Simulation summary

| Compound | Symmetry | measured | Functional | Volume per atom [Å³/atom] |
|---|---|---|---|---|
| Bi2FeAlO6 | C2/m | - | r²SCAN+U | 13.3 |
| CsCl-type CaHg | Pm-3m | - | PBE | 27.4 |
| Ac₆CoIn₂ | Immm | - | r²SCAN | 37.5 |
| CaEuRu₄P₄ | P4/mmm | - | r²SCAN | 16.7 |
| Gd(OH)3 | R3c | Gd(OH)3 (P63/m): volume 9.00 Å³/atom (diffraction) | r²SCAN+rVV10 | 10.9 |
| Si₆C₈N₃F₁₅ | P3 | - | r²SCAN+rVV10 | 12.2 |
| CoO | C2 | CoO (Fm-3m): volume 9.71 Å³/atom (diffraction) | r²SCAN+U | 9.8 |
| AlPO₄ | C2 | volume 15.72 Å³/atom (diffraction) | r²SCAN | 16.2 |
| K₂CdRuCl₆ | Fm3̄m | - | r²SCAN+rVV10 | 24.6 |
| Na₂ZnSiO₄ | I4̄ | Na2ZnSiO4 (Pc): volume 12.51 Å³/atom (diffraction) | HSE06 | 12.5 |
| CsAgBrCl₂ | I4/mmm | - | r²SCAN+rVV10 | 28.1 |
| YCo₃Rh₂ | P6/mmm | - | PBE | 15.3 |
| BaLaGaO₄ | Pnma | BaLaGaO4 (P212121): volume 15.42 Å³/atom (diffraction) | HSEsol | 15.1 |
| Na₂VTeO₆ | P2₁/c | - | r²SCAN | 10.7 |
| CuFeO₃ | R3̄ | - | r²SCAN+U | 9.8 |
| Li2YGa | Pmma | - | PBE | 22.7 |
| CaLa2MgAl2 | Cmmm | - | PBE | 28.2 |
| LaMgRh | P6̄2m | LaMgRh (Pnma): volume 22.64 Å³/atom (diffraction) | PBE | 22.9 |
| NiSeI | P3m1 | - | r²SCAN+rVV10 | 22.5 |
| Sr₂NiSbO₆ | I4/m | - | r²SCAN+U | 12.2 |
| omeiite (OsAs2) | Pnnm | volume 16.82 Å³/atom (diffraction) | r²SCAN | 17.1 |
| UO₂Cl | Cmcm | - | r²SCAN | 20.0 |
| BiO₂ | C2/c | volume 13.98 Å³/atom (diffraction) | r²SCAN | 14.3 |
| Zr₆SiSb₂ | P6̄2m | - | r²SCAN | 21.7 |
| Na₃BO₃ | P1̄ | Na3BO3 (P21/c): volume 12.18 Å³/atom (diffraction) | r²SCAN | 11.7 |
| RbSbAsF₇ | P1 | - | r²SCAN+D3 | 17.4 |
| NH₄I₇ | R3m | - | r²SCAN | 34.4 |
| BaMg₄SnSb₂ | P4/mmm | - | HSEsol | 28.4 |
| Cs2RbMnCl6 | C2/m | - | r²SCAN+rVV10 | 31.2 |
| RbTaCl₆ | C2/c | - | rev-vdW-DF2 | 27.1 |
| MnSnF₈ | Cmmm | - | r²SCAN+rVV10 | 11.7 |
| C54 TiGe₂ | Fddd | volume 15.97 Å³/atom (diffraction) | PBE | 16.2 |